Task: estimate the r²SCAN+rVV10 result for rhombohedral BaBi₂Se₄ (space group R3̄m).
Answer: enthalpy of formation -0.94 eV/atom

Q: What does r²SCAN+rVV10 give for CaPb2MgTe2O12 (space group I41md)?
A: The G-modulus is 58 GPa and the Young's modulus (Y) is 153 GPa.

Q: What does r²SCAN+rVV10 give for CsGaF3 (space group Fm-3m)?
A: The magnetic moment is 0.00 μB/atom.

Q: What does an estimate of Ce³⁺'s light (r²SCAN+U ΔSCF and a learned potential's force constants) give for triclinic Ca₃Li₄N₆Si₂ (space group P1̄)?
A: The estimated Stokes shift of the Ce³⁺ emission is 0.26 eV and the estimated bandwidth of each component of the Ce³⁺ emission doublet at 300 K is 221 meV.

Task: estimate the r²SCAN+rVV10 result for tetragonal AcAsSe₄Sr₄ (space group I4/mmm).
Answer: magnetic moment 0.00 μB/atom

Task: estimate the r²SCAN result for triclinic Gd₁₆O₃₇Si₈ (space group P1).
Answer: ρ_calc 6.71 g/cm³, E_compound − E_competing phases 34 meV per atom and cohesive energy (E_coh) 6.86 eV/atom

Q: What does r²SCAN+rVV10 give for triclinic Hg₃Mg₈NbTe₁₂ (space group P1)?
A: The G-modulus is 10 GPa and the Young's modulus (Y) is 28 GPa.

Q: What does r²SCAN+rVV10 give for rhombohedral Bi₂CaSe₄ (space group R3̄m)?
A: The ρ_calc is 6.48 g/cm³, the E_compound − E_competing phases is 18 meV per atom and the cohesive energy (E_coh) is 3.54 eV/atom.

Task: estimate the HSE result for orthorhombic AgS₂Tm (space group Pnma) (remark: 4f levels left out).
Answer: calculated minimum direct band gap 3.09 eV

Task: estimate the r²SCAN result for triclinic B₈CsF₃₂LiMg₃ (space group P1̄).
Answer: volume per atom 15.7 Å³ per atom

Q: What does r²SCAN give for tetragonal Pd₆Se (space group P4/mmm)?
A: The volume per atom is 15.9 Å³ per atom.

Task: estimate the r²SCAN result for orthorhombic Al₂NbTi (space group Amm2).
Answer: magnetic moment 0.00 μB/atom

Q: What does r²SCAN give for RbBe2Al7V2O18 (space group R-3m)?
A: The bulk modulus B0 is 62 GPa.

Q: What does r²SCAN+U give for rhombohedral HfO₃Pb (space group R3̄c)?
A: The volume per atom is 13.9 Å³ per atom.
In experiments on HfO3Pb (Pbam), the volume is 14.10 Å³/atom (100 K, diffraction).

Task: estimate the r²SCAN result for cubic HfPt₂Sc (space group Fm3̄m).
Answer: ρ_calc 14.15 g/cm³, E_compound − E_competing phases 113 meV per atom, cohesive energy (E_coh) 6.60 eV/atom and DOS at the Fermi level 0.75 per eV per atom

Q: What does r²SCAN give for hexagonal GeNi₄Y(112̄1) (space group P6̄m2) (remark: on (11−21), with the saddle 0.48 eV below the gas)?
A: The dissociative adsorption barrier of gas-phase NH₃ (r2SCAN) is 0.00 eV.